First-principles data

[GGA-PBE] marcasite iron ditelluride, -3% uniaxial deformation along [010]: unit cell dimension a = 5.296 Å, unit-cell edge length b = 6.070 Å, lattice parameter c = 3.907 Å, theoretical density = 8.226 g/cm^3, average nearest-neighbor distance = 2.512 Å, shortest bond length from Te to its first coordination sphere = 2.512 Å [measured: FeTe2 (Pnnm): a = 5.29, b = 6.27, c = 3.86 Å (on the paper's own axes); unstrained FeTe2 (Pnnm): density 8.094 g/cm³ (300 K)]